- vulcanite CuTe: DFT-LDA density of electronic states g(E) within roughly 0.2 eV on either side of the Fermi level 0.355 states/eV per atom, average Fermi velocity 7.241 10⁵ m/s, GH 14.21 GPa, isotropic Young's modulus in the Voigt–Reuss–Hill (VRH) scheme 36.60 GPa, polycrystalline Poisson's ratio ν (Hill average) 0.288
- FePtB2 (space group #38): PET-OMat-S (machine-learned potential) lowest zone-centre optic mode frequency (negative when imaginary) 141.2 cm⁻¹
- PbSiGe2 (space group #115), atomic ordering with P-4m2 symmetry: DFT (r2SCAN) density of electronic states g(E) within roughly 0.4 eV on either side of the Fermi level 0.102 states/eV per atom
- 6H-SiC (space group #186), ε_biax = +3% in the (0001) plane: HSE06@PBE calculated lowest direct band-gap energy E_dir 4.134 eV; vs experiment: unstrained SiC (cubic, F-43m): smallest direct gap = 6.0 eV (300 K)
- ZrRuN2 (space group #166), +2.4% shear, axes [0001] and [1-100]: HSE06@PBE calculated lowest direct band-gap energy E_dir 1.811 eV
- C15 YIr2, ε_biax = -1.5% in the (001) plane: MACE-MPA-0 (machine-learned potential) volume per atom 18 Å³ per atom; vs experiment: unstrained YIr2 (Fd-3m): volume = 17.75 Å³/atom (diffraction)
- Cr3Ni9Ga4 (space group #221): DFT (PBE) largest local magnetic moment (spin contribution) 2.750 μB
- Li3PO4 (space group #62), ε_biax = -3% in the (001) plane: HSE06@PBE calculated lowest direct band-gap energy E_dir 7.961 eV; vs experiment: unstrained Li3PO4 (γ, Pnma): band gap = 8.0 eV (single crystal)
- cubic perovskite RbMnF3: LAK largest local magnetic moment (spin contribution) 4.582 μB
- LaYO3 (space group #156), uniaxial [11-20] strain of +2%: GW (G₀W₀@PBE) calculated lowest direct band-gap energy E_dir 5.905 eV
- SnSiGe2 (space group Cm), -2% biaxial strain in the (100) plane: PET-OMAD-S (machine-learned potential) volume per atom 24 Å³ per atom
- In2Al2O3S3 (space group R3), at 5 GPa: DFT (PBE) calculated VBM–CBM gap 0.0 eV
- HfTa3O8 (space group #71): DFT-LDA density of electronic states g(E) within roughly 0.4 eV on either side of the Fermi level 0.434 states/eV per atom
- WMoS4 (space group #51): r²SCAN+rVV10 volume per atom 18 Å³ per atom
- Hf3ZrO8 (space group #38), uniaxial [001] strain of +2%: DFT (PBEsol) lattice constant a 3.554 Å, b-axis length 7.105 Å, unit cell dimension c 10.49 Å, theoretical density 9.462 g/cm3, avg. NN distance rNN 2.053 Å, shortest Zr nearest-neighbour distance 2.064 Å
- Ca2ZrVS6 (space group #164): DFT (PBE) density of electronic states g(E) within roughly 0.2 eV on either side of the Fermi level 0.397 states/eV per atom, near-EF spin polarization 54.94 %, largest local magnetic moment (spin contribution) 0.624 μB
- InGaSb2 (space group #8), atomic ordering with P1 symmetry: DFT (PBEsol) lattice constant a 23.20 Å, b-axis length 4.457 Å, unit cell dimension c 7.754 Å, theoretical density 5.640 g/cm3, avg. NN distance rNN 2.693 Å, β (conventional cell) 109.4 deg
- InNbO2 (space group #166): MACE-MPA-0 (machine-learned potential) volume per atom 15 Å³ per atom
- CdS (space group P63mc), +1.5% biaxial strain in the (10-10) plane, other dimensions held: DFT (PBEsol) directionally averaged hole effective mass (harmonic mean) 0.286 m_e, half-trace of the in-plane stress tensor (compression negative) 1.927 GPa; vs experiment: unstrained CdS (wurtzite, P63mc): hole mass = 0.8 m_e
- Ge2Sb2Se2Te3 (space group #8), uniaxial [100] strain of +1.5%: DFT (PBEsol) strain energy per atom 0.992 meV per atom, uniaxial normal stress (compression negative) 0.763 GPa
- Au4PbGeP4 (space group Amm2): DFT (PBE) volume per atom 21 Å³ per atom
- Si2GeO6 (space group C222), -2% uniaxial strain along [100]: PBEsol+D3 strain energy per atom 1.804 meV per atom, uniaxial normal stress (compression negative) -1.920 GPa
- Pt: DFT (PBEsol) elastic-constant Debye temperature TD 238.8 K; vs experiment: Debye temperature = 225 K (fcc, 298 K)
- hexagonal TaB2, ε_biax = +0.75% in the (0001) plane: DFT (PBE) lowest zone-centre optic mode frequency (negative when imaginary) 393.3 cm⁻¹
- ScInO3 (space group #161): DFT (PBEsol) volume per atom 12 Å³ per atom
- RuRhAl2 (space group #225): DFT (r2SCAN) density of electronic states g(E) within roughly 0.2 eV on either side of the Fermi level 0.255 states/eV per atom, average Fermi velocity 9.009 10⁵ m/s, energy relative to the P2/m phase -5.65 meV per atom
- SiGe2N4 (space group #6): DFT (PBE) theoretical density 4.544 g/cm3, avg. NN distance rNN 1.795 Å, lattice constant a 7.957 Å, b-axis length 3.047 Å, unit cell dimension c 7.967 Å, β (conventional cell) 119.8 deg
- spinel CoNi2S4 (space group #227), at 4 gigapascals: DFT (PBEsol) density of electronic states g(E) within roughly 0.4 eV on either side of the Fermi level 0.481 states/eV per atom
- Co4GeSi (space group #26), NM calculation: LDA (VWN) calculated VBM–CBM gap 0.0 eV
- NaSbS2 (space group R-3m): DFT (PBEsol) theoretical density 3.881 g/cm3, avg. NN distance rNN 2.784 Å, lattice constant a 3.928 Å, unit cell dimension c 20.07 Å, mean Sb-site bond distance (CN = 6) 2.749 Å; vs experiment: NaSbS2 (β, NaCl type, high-temperature modification, Fm-3m): density = 3.54 g/cm³ (directly measured, not X-ray density)
- GeSi3 (space group #156), ε_biax = -2.4% in the (0001) plane: GFN1-xTB (tight binding) calculated lowest direct band-gap energy E_dir 0.565 eV
- RhPd (space group #123), uniaxial [110] strain of -3.6%: DFT (PBE) volume per atom 15 Å³ per atom